First-principles data

- ordered W₀.₅Mo₀.₅O₃ (space group P4mm, no. 99), uniaxially strained by +1.6% along [100]: GGA-PBEsol strain energy 2.351 meV/atom, uniaxial stress (+ tensile, − compressive) 3.395 GPa
- TiSi (space group Cmmm, no. 65), -1% isotropic strain within the (010) plane: optB86b-vdW density of states N(E) averaged over approximately EF ± 0.2 eV 0.590 states/eV per atom, ⟨vF⟩ 4.195 10⁵ m/s, strain energy 1.808 meV/atom, average in-plane stress (tensile positive) -1.875 GPa
- TaVN₂ (space group P-6m2, no. 187), at 6 GPa: SCAN density of states N(E) averaged over approximately EF ± 0.2 eV 0.063 states/eV per atom
- NbWReS₆, two-dimensional structure, biaxial strain ε∥ = +1.2%: PET-OMAD-S+D3(BJ) (machine-learned potential) strain energy 3.974 meV/atom, average in-plane stress (tensile positive) 1.815 N/m
- K₂SnO₂ (space group Immm, no. 71): MACE-MPA-0 (machine-learned potential) atomic volume 22 Å³ per atom
- Pt₃NiSi₄ (space group Pm, no. 6): SevenNet-0 (machine-learned potential) atomic volume 15 Å³ per atom
- TlAl2CSb (space group P4mm): rev-vdW-DF2 (remark: without LO-TO splitting) highest optical phonon frequency at Γ 635 cm⁻¹
- Al₃Ga₄As₇ (space group R3m, no. 160): DFT-LDA formation energy -0.4 eV atom⁻¹
- ZrS2, sheet, on the lattice of ZrSe2: HSE06@PBE calculated lowest direct bandgap 2.228 eV
- PtAu (space group Pm-3m): GGA-PBE volumetric mass density 19.25 g/cm^3, mean nearest-neighbor separation 2.800 Å, lattice parameter a 3.234 Å, smallest separation between any gold atom and another atom 2.800 Å
- Ga₂O₃ (space group R-3, no. 148), with the lattice vectors of Al₂O₃: GGA-PBE calculated lowest direct bandgap 3.834 eV [experimental value: unstrained Ga2O3 (β, C2/m): smallest direct gap 4.9 eV (ARPES)]
- Zn2SnGeO6 (space group R3): SevenNet-0 (machine-learned potential) formation energy -1.5 eV atom⁻¹
- zinc-blende GaN, uniaxially strained by +2.25% along [111]: MACE-MPA-0+D3(BJ) (machine-learned potential) strain energy 6.190 meV/atom, uniaxial stress (+ tensile, − compressive) 7.780 GPa
- PdTe₂ (space group P-3m1, no. 164), biaxially strained by +3.6% in the (0001) plane, cell otherwise fixed: GGA-PBE density of states N(E) averaged over approximately EF ± 0.2 eV 0.478 states/eV per atom, ⟨vF⟩ 5.674 10⁵ m/s, strain energy 28.79 meV/atom, average in-plane stress (tensile positive) 4.576 GPa
- HfTiNb2Si4 (space group Pm), +1.5% biaxial strain in the (100) plane, other dimensions held: GGA-PBEsol density of states N(E) averaged over approximately EF ± 0.2 eV 0.513 states/eV per atom, strain energy 8.084 meV/atom, average in-plane stress (tensile positive) 5.710 GPa
- ScPb₂SbO₆ (space group Imm2, no. 44), -1.6% isotropic strain within the (100) plane: GGA-PBE lattice parameter a 5.836 Å, unit-cell parameter b 8.056 Å, length of lattice vector c 5.795 Å, volumetric mass density 8.254 g/cm^3, mean nearest-neighbor separation 2.095 Å, shortest Sb–X distance (X in the first shell) 1.980 Å
- NaCl-type SnSe: RPBE atomic volume 29 Å³ per atom [experimental value: volume 27.27 Å³/atom (diffraction)]
- HfVO₄ (space group Cmmm, no. 65): GGA-PBEsol atomic volume 11 Å³ per atom
- YB₂C₂ (space group P4/mbm, no. 127): PET-OMat-S (machine-learned potential) formation energy -0.5 eV atom⁻¹
- ordered ZnSi₀.₅Ge₀.₅P₂ (space group Pc, no. 7), +3.6% isotropic strain within the (010) plane: r²SCAN longest Ge–X distance (X = first-shell neighbor) 2.408 Å, lattice strain perpendicular to the (010) planes -1.722 %
- TaW₃N₄ (space group Amm2, no. 38), biaxially strained by +2% in the (001) plane, cell otherwise fixed: GGA-PBE density of states N(E) averaged over approximately EF ± 0.2 eV 0.502 states/eV per atom, strain energy 21.90 meV/atom, average in-plane stress (tensile positive) 16.11 GPa
- InSc₂N₃ (space group Immm, no. 71): GGA-PBE (remark: doubtful) lowest zone-center optical phonon frequency (negative if imaginary) 129.8 cm⁻¹
- EuSrO₂ (space group P2/m, no. 10), uniaxially strained by +3.6% along [001]: r²SCAN density of states N(E) averaged over approximately EF ± 0.4 eV 0.425 states/eV per atom, near-EF spin polarization 81.37 %, highest spin magnetic moment among all atomic sites 6.673 μ_B, strain energy 9.579 meV/atom, uniaxial stress (+ tensile, − compressive) 5.275 GPa
- TaVNb₂O₁₀ (space group Cm, no. 8), at 2.5 GPa: r²SCAN (remark: doubtful: the cells may differ in a second way, such as a distortion that only some of them made, so their differences needn't come from the stated change) directional harmonic mean hole mass ⟨1/mh*⟩⁻¹ 2.176 m0